O7Sb2Zn2 (space group C2/m) was studied in HSE06, where its volume equals 14.6 Å³/atom.

Within PBEsol, CdSe7Zn6 (space group R3m) is found to have a formation energy of -0.64 eV/atom.

Fe2Ni9Sn (space group P4/mmm) was studied in mBEEF (remark: doubtful: it includes the strain energy of another functional's geometry), where its formation energy equals -0.15 eV/atom.

Within rVV10, C4H5N3O2 (space group P1) (uniaxial strain ∥ [010]: -1%) is found to have a volume of 9.2 Å³/atom. Experiment gives unstrained C4H5N3O2 (P1) a volume of 9.69 Å³/atom (105 K, diffraction).

titanium(II) telluride (space group P-6m2) was studied in SCAN, where its formation energy equals -0.69 eV/atom.

Within HSE06, Ca2FeO6Pb (space group I4/m) (remark: not the ground state) is found to have a magnetic moment of 0.40 μB/atom.

Hf2N2Se (space group Immm) was studied in optB86b-vdW, where its longitudinal speed of sound in a polycrystal equals 4.949 km/s, its transverse speed of sound in a polycrystal equals 2.651 km/s and its elastic Debye temperature equals 340.3 K.

BaLaS2F (space group P4/nmm) was studied in PBEsol, where its hole mass (harmonic mean over directions) equals 1.320 m_e.

Within HSE06+BSE, SiC (space group P3m1) (+1% uniaxial strain along [1-100]) is found to have a reflectance at 589 nm of 21.16 % and a refractive index at 589 nm of 2.704. In the lab, unstrained SiC (hexagonal, P63mc) shows a refractive index of 2.68 (single crystal, at 495.9 nm, 298 K).

AlPt6 (space group R-3) was studied in r2SCAN, where its density equals 18.63 g/cm³, its mean distance to the nearest neighbour equals 2.553 Å, its lattice constant a equals 11.55 Å, its lattice constant c equals 2.772 Å and its mean distance from the Pt site to its 14 nearest neighbours equals 2.901 Å.

HfRu2Ti2V2Zr (space group P-4m2) was studied in r2SCAN (remark: not the ground state), where its magnetic moment equals 0.69 μB/atom.

Within PET-OMAD-S (machine-learned potential), Nb3Mo5 (space group Imm2) is found to have a volume of 16.1 Å³/atom.

AgNiRh4Zn6 (space group I4/mmm) was studied in MACE-MPA-0 (machine-learned potential), where its shear modulus (Hill average) equals 55.94 GPa, its Young's modulus (Hill average) equals 148.4 GPa, its elastic constant C11 equals 247.3 GPa, its elastic constant C12 equals 59.62 GPa, its elastic constant C13 equals 121.1 GPa and its elastic constant C33 equals 181.3 GPa.

Within MACE-MPA-0 (machine-learned potential), Al2Co4MoW (space group Amm2) is found to have a formation energy of -0.08 eV/atom.

Within r2SCAN, FSeSm (space group R-3m) is found to have a magnetic moment of 1.67 μB/atom.

Within HSEsol, Cr6InP (space group Pm-3) is found to have a computed band gap of 0.00 eV.

Within HSE06, Ge2La2OY2 (space group I4/mmm) is found to have a formation energy of -1.54 eV/atom.

Within MS0, LaBiAl2O6 (space group P-3m1) (remark: doubtful: it includes the strain energy of another functional's geometry) is found to have a formation energy of -2.65 eV/atom.

FePtNi2Si5 (space group Imm2) was studied in r2SCAN (remark: doubtful), where its largest spin moment on one atom equals 1.786 μB.

Within PET-OMAD-S (machine-learned potential), Sc2Au2Zn3 (space group C2/m) (+2.4% biaxial strain in the (100) plane) is found to have a volume of 17.5 Å³/atom.

chalcopyrite copper aluminum telluride (uniaxial strain ∥ [100]: +1.6%) was studied in HSE12s, where its computed band gap equals 2.31 eV. Experimentally, unstrained CuAlTe2 (I-42d) has a band gap of 2.06 eV.

Within PBEsol, TlRhSe2 (space group R-3m) is found to have a formation energy of -0.37 eV/atom.

Within BEEF-vdW, Cd2Pb2SSe3 (space group Cm) (under 4.5 GPa pressure) (remark: doubtful) is found to have an electron effective mass of 0.21 m_e.

Within PBEsol, AgAuCuIn (space group Pmm2) is found to have a density of states within about 0.2 eV of the Fermi level of 0.320 states/eV per atom.